Computed values

Formula  Symmetry  Case  Theory  Remark  Result  observed
Y-doped, O-deficient Pca2_1 HfO2 with Y on 6.25% of cation sites and O vacancies on 1.56% (charge-compensating) plus 3.12% (uncompensated) of the O sites  -  stress-free, one quasi-random Hf30Y2O61 cell  r2SCAN+rVV10  not checked against measurements; an electronic state is unsure  lattice parameter a 5.238 Å; b lattice parameter 5.036 Å; lattice constant c 5.056 Å  -
wurtzite Al0.83Sc0.17N containing 4.17 at.% lanthanum relative to total cations  -  stress-free, one quasi-random Al38Sc8La2N48 cell  PBEsol  not checked against measurements  lattice parameter a 3.219 Å; lattice constant c 5.063 Å  -
wurtzite GaN containing 8.33 at.% yttrium relative to total cations  -  (0001) film at 0% biaxial strain, one quasi-random Ga44Y4N48 cell  LDA  not checked against measurements  lattice parameter a 3.206 Å; lattice constant c 5.172 Å  -
polar orthorhombic (Pca21) Hf0.5Zr0.5O2 with Al on 6.25% of the cation sites and compensating vacancies on 1.56% of the O sites  -  stress-free, one quasi-random Hf15Zr15Al2O63 cell  r2SCAN  not checked against measurements  lattice parameter a 5.261 Å; b lattice parameter 5.030 Å; lattice constant c 5.065 Å  -
anatase polymorph of TiO2  -  (001) film at -0.5% biaxial strain, space group I41/amd, the ideal anatase cell's axes a ≤ b  LDA  not checked against measurements  lattice parameter a 3.724 Å; b-axis lattice constant 3.724 Å; lattice parameter c 9.537 Å; formula unit volume V_fu 33.06 Å3  -
polar orthorhombic (Pca21) ZrO2 with Ba on 9.38% of the cation sites and compensating vacancies on 4.69% of the O sites  -  stress-free, one quasi-random Zr29Ba3O61 cell  r2SCAN+rVV10  not checked against measurements; the polar phase is strongly distorted  lattice parameter a 5.293 Å; b lattice parameter 5.123 Å; lattice constant c 5.183 Å  -
AlN:B (8.33 cat%), layered hexagonal structure with the layers fixed flat  -  clamped to the wurtzite phase's (0001) plane at -3% biaxial strain, one quasi-random Al44B4N48 cell  LDA  not checked against measurements  lattice parameter a 2.954 Å; lattice constant c 4.914 Å  -
polar orthorhombic (Pca21) HfO2 with La on 6.25% of the cation sites, Al on 6.25% of the cation sites and compensating vacancies on 3.12% of the O sites  -  stress-free, one quasi-random Hf28La2Al2O62 cell  PBEsol  not checked against measurements; the polar phase is strongly distorted  lattice parameter a 5.241 Å; b lattice parameter 5.039 Å; lattice constant c 5.081 Å  -
CsCl-type IrSc  -  -  RPBE  -  lattice parameter a 3.252 Å  a = 3.206 Å (diffraction)
Ga0.75Sc0.25N:B (2.08 cat%), layered hexagonal structure with the layers fixed flat  -  stress-free, one quasi-random Ga35Sc12BN48 cell  r2SCAN  not checked against measurements  lattice parameter a 3.393 Å; lattice constant c 4.646 Å  -
wurtzite AlN with Gd on 4.17% of the cation sites  -  stress-free, one quasi-random Al46Gd2N48 cell  r2SCAN+rVV10  not checked against measurements  lattice parameter a 3.134 Å; lattice constant c 5.010 Å  -
wurtzite AlN containing 16.7 at.% lutetium relative to total cations  -  (0001) film at +3% biaxial strain, one quasi-random Al40Lu8N48 cell  r2SCAN  not checked against measurements  lattice parameter a 3.308 Å; lattice constant c 4.925 Å  -
GaN in the flat-layer P6_3/mmc-type hexagonal structure (planarity imposed), with Zn on 12.5% and Mo on 4.17% of cation sites  -  stress-free, one quasi-random Ga40Zn6Mo2N48 cell  r2SCAN+rVV10  not checked against measurements  lattice parameter a 3.315 Å; lattice constant c 4.732 Å  -
Hf2Hg  I4/mmm  -  PBEsol  the lattice has imaginary phonons at 295 K in one or more functionals  lattice parameter a 3.290 Å; lattice parameter c 11.641 Å  a = 3.345, c = 11.496 Å
zinc blende GaN doped with 12.5% B on the cation sites  -  stress-free, one quasi-random Ga42B6N48 cell  LDA  not checked against measurements  lattice parameter a 4.347 Å  -
perovskite BaTiO3 with 2 Zr for Ti in 8 formula units  -  one quasi-random cell, stress-free, space group Cm, pseudocubic axes a ≤ b ≤ c  r2SCAN+rVV10  not checked against measurements  lattice parameter a 4.035 Å; b-axis lattice constant 4.035 Å; lattice parameter c 4.120 Å; formula unit volume V_fu 67.07 Å3; average M–X–M angle between connected octahedra 172.7 deg; largest cell-angle deviation Δθ_max from 90° 0.2 deg  -
a (110) superlattice of rock-salt MgO and BeO  -  7 and 1 cation planes in turn, stress-free, space group Pm, pseudocubic axes a ≤ b  r2SCAN+rVV10  not checked against measurements  lattice parameter a 4.154 Å; b-axis lattice constant 4.154 Å; lattice parameter c 4.205 Å; formula unit volume V_fu 18.14 Å3; largest cell-angle deviation Δθ_max from 90° 0.8 deg  -
InCd3  Pm-3m, no. 221  -  PBEsol  the lattice has imaginary phonons at 295 K in one or more functionals  lattice parameter a 4.4498 Å  -
Pb3AlZr5  P6_3/mcm, no. 193  -  r2SCAN  -  lattice parameter a 8.824 Å; lattice parameter c 5.947 Å  -
FeB-type TiSi  -  axes b < c < a  r2SCAN  -  lattice parameter a 6.506 Å; b lattice parameter 3.631 Å; lattice parameter c 4.989 Å  a = 6.55, b = 3.64, c = 4.99 Å (published cell of synthetic TiSi, on the paper's own axes)
B2 AlIr  Pm-3m, no. 221  -  RPBE  -  lattice parameter a 3.031 Å  a = 2.983 Å (powder)
GaN in the NaCl (B1) structure containing 8.33% zinc and 4.17% tantalum on the metal sites  -  stress-free, one quasi-random Ga42Zn4Ta2N48 cell  r2SCAN  not checked against measurements  lattice parameter a 4.245 Å  -
polar orthorhombic (Pca21) Hf0.5Zr0.5O2 with Lu on 6.25% of the cation sites and compensating vacancies on 1.56% of the O sites  -  (111) film at -2% biaxial strain, one quasi-random Hf15Zr15Lu2O63 cell  LDA  not checked against measurements  lattice parameter a 5.152 Å; b lattice parameter 4.973 Å; lattice constant c 5.016 Å  -
Ga2InAu2  P6_3/mmc, no. 194  -  r2SCAN  -  lattice parameter a 4.2217 Å; lattice parameter c 13.0581 Å  a = 4.21, c = 12.986 Å (single crystal, 293 K, single-crystal X-ray diffraction)
Sc-doped AlN in the planar-constrained layered hexagonal phase (25% overall cation substitution, dopants only in every other (0001) plane)  -  stress-free, Al36Sc12N48 cell  LDA  -  lattice parameter a 3.380 Å; lattice constant c 4.204 Å  -
wurtzite-type Al0.67Sc0.33N with calcium substituted on 4.17% and silicon on 4.17% of the cation sites  -  stress-free, one quasi-random Al28Sc16Si2Ca2N48 cell  LDA  not checked against measurements  lattice parameter a 3.260 Å; lattice constant c 4.961 Å  -
wurtzite-type AlN with gallium substituted on 8.33% and yttrium on 8.33% of the cation sites  -  stress-free, one quasi-random Al40Ga4Y4N48 cell  LDA  not checked against measurements  lattice parameter a 3.150 Å; lattice constant c 5.017 Å  -
layered hexagonal (held flat) ZnO with uncompensated vacancies on 2.08% of the O sites  -  stress-free, Zn48O47 cell  r2SCAN  not checked against measurements  lattice parameter a 3.406 Å; lattice constant c 4.482 Å  -
zinc blende GaN with Mg on 12.5% of the cation sites and Si on 12.5% of the cation sites  -  stress-free, one quasi-random Ga36Mg6Si6N48 cell  r2SCAN+rVV10  not checked against measurements  lattice parameter a 4.468 Å  -
perovskite SrTiO3 with 1 Hf for Ti in 4 formula units  -  (111) film at 0% biaxial strain, space group P1, pseudocubic axes a ≤ b ≤ c  r2SCAN+rVV10  not checked against measurements; for one orientation of the dopants  lattice parameter a 3.935 Å; b-axis lattice constant 3.935 Å; lattice parameter c 3.971 Å; formula unit volume V_fu 61.48 Å3; average M–X–M angle between connected octahedra 167.9 deg; largest cell-angle deviation Δθ_max from 90° 0.3 deg  -
wurtzite GaN containing 8.33 at.% scandium relative to total cations  -  (0001) film at -2% biaxial strain, one quasi-random Ga44Sc4N48 cell  r2SCAN+rVV10  not checked against measurements  lattice parameter a 3.141 Å; lattice constant c 5.251 Å  -
rock salt AlN with Ca on 4.17% of the cation sites and Hf on 4.17% of the cation sites  -  stress-free, one quasi-random Al44Ca2Hf2N48 cell  r2SCAN+rVV10  not checked against measurements  lattice parameter a 4.105 Å  -